First-principles data

| compound | symmetry | case | functional | remark | result | experiment |
|---|---|---|---|---|---|---|
| Na2SiGeH6 | Pm | - | r2SCAN meta-GGA | without LO-TO splitting | highest phonon wavenumber at q = 0 (without LO–TO splitting) 1953 cm-1 | - |
| 2H-zinc selenide | - | +0.5% axial strain in the [11-20] direction | DFT (PBEsol) | without LO-TO splitting | highest phonon wavenumber at q = 0 (without LO–TO splitting) 214 cm-1 | unstrained ZnSe (zinc blende, F-43m): highest zone-centre phonon 205 cm⁻¹ (powder, 300 K, Raman scattering) |
| SiS2 (silicon disulfide) | P4_2/nmc | cell parameters taken from GeS2 | r²SCAN+D3(BJ) | - | mean distance to the closest neighbouring atom 2.172 Å; ⟨d⟩ from the Si site to its 4 NNs 2.172 Å | - |
| ordered CdBr1.5Cl1.5 | C2 | - | WC | doubtful: it includes the strain energy of another functional's geometry | formation energy per atom -0.78 eV per atom | - |
| Sr-Mg-Al compound SrMgAl4 | P6/mmm | +2% axial strain in the [11-20] direction | rVV10 | - | N(E) within ~0.2 eV of E_F 0.521 states/eV per atom | - |
| barium silver selenide BaAg2Se2 | P-3m1 | cell parameters taken from SrAg2Se2 | DD-r²SCANH | - | theoretical band gap 2.00 eV | - |
| Al (aluminum) | R-3m | - | r2SCAN meta-GGA | - | N(E) within ~0.4 eV of E_F 0.353 states/eV per atom; frequency of the highest optical mode at Γ in the computed cell 299.5 cm-1 | - |
| ordered K0.5Rb0.5MgAs | P4mm | - | DFT (PBEsol) | - | formation energy per atom -0.67 eV per atom | - |
| ordered Hf0.25Zr0.25Ti0.5NiGe | Pm | - | N12-SX | - | theoretical lowest direct bandgap 0.820 eV | - |
| TiTeH2 | Cm | - | SCAN | - | N(E) within ~0.4 eV of E_F 0.259 states/eV per atom | - |
| tantalum ruthenium phosphide TaRuP | F-43m | - | PET-OMat-S (machine-learned potential) | - | G_VRH 54.37 GPa; Hill Young's modulus E_H 149.2 GPa; elastic constant C11 239.1 GPa; elastic constant C12 172.0 GPa; elastic constant C44 75.10 GPa; Poisson's ratio (Hill) 0.372 | - |
| Mg-Au compound Mg5Au3 | Cmmm | - | rev-vdW-DF2 | - | N(E) within ~0.2 eV of E_F 0.283 states/eV per atom | - |
| Cu2NiSiO4 | P2/m | -0.8% axial strain in the [001] direction | PBE0 | - | volume 10.0 Å³/atom | - |
| Rb2CaCl2I2 | I4/mmm | at 3 GPa | DFT-LDA | - | volume 31.4 Å³/atom | - |
| Mg3ZnS2Te2 | C2 | - | r2SCAN meta-GGA | - | static k value 7.8 | - |
| GaAl2BAs4 | Pmm2 | - | PET-OMat-S (machine-learned potential) | - | lowest zone-centre optic mode frequency (negative when imaginary) 70.10 cm-1; κ_l,avg (300 K) 27.13 W/(m·K); isotopically pure lattice thermal conductivity κ_pure at 300 K, averaged over x, y and z 27.46 W/(m·K) | - |